Calculated properties

[PBE+D3] BrF3 (Cmc21): CBM effective mass = 1.49 m_e
[MACE-MPA-0 (machine-learned potential)] Ga3AlAs4 (Amm2), [100], [010] shear strain component = +6.75% (remark: without LO-TO splitting): highest phonon wavenumber at q = 0 (without LO–TO splitting) = 333 cm-1
[DFT-PBE] MgAu2Al (P6_3/mmc), -2% uniaxial strain parallel to [0001]: mean transverse strain ε_trans = 0.423 %
[DFT (LDA)] SnSiGe2 (Pmm2) (remark: doubtful: the k-mesh, or the interpolation on it, may be too coarse): density of electronic states g(E) within roughly 0.2 eV on either side of the Fermi level = 0.366 states/eV per atom
[PET-OMat-S (machine-learned potential)] CdMg4S5 (P3m1): formation enthalpy = -1.3 eV/atom
[DFT-PBEsol] RuIr (C2/m): calculated band-gap energy = 0.0 eV
[PET-OMat-S (machine-learned potential)] Hg3Se2Te (P3m1) (remark: without LO-TO splitting): highest phonon wavenumber at q = 0 (without LO–TO splitting) = 158 cm-1
[MACE-MPA-0 (machine-learned potential)] wurtzite-derived ZnSiN2, (010) in-plane biaxial strain of +1.6%: E_strained − E_unstrained = 6.176 meV/atom, average in-plane stress (tensile positive) = 5.764 GPa
[DFT-PBE] PbSi6C4Ge3 (R3m): V/N = 15 Å3/atom
[GFN1-xTB (tight binding)] GeSi3 (R3m), (0001) in-plane biaxial strain of -1.5%: wavenumber of the lowest-lying optical phonon at the Brillouin zone centre (negative if imaginary) = 78.25 cm-1
[DFT-PBEsol] NaInZr2O6 (P4/mmm): cell parameter a = 4.069 Å, unit-cell parameter c = 8.175 Å, density ρ = 5.108 g/cm^3, nearest-neighbor distance averaged over all atoms = 2.188 Å
[PBEsol+D3] 3C-SiC (F-43m), (001) in-plane biaxial strain of +1% (remark: without LO-TO splitting): highest phonon wavenumber at q = 0 (without LO–TO splitting) = 803 cm-1; vs lab value: unstrained SiC (3C (zinc blende), F-43m): highest zone-centre phonon = 797.5 cm⁻¹ (292 K, FTIR reflectance)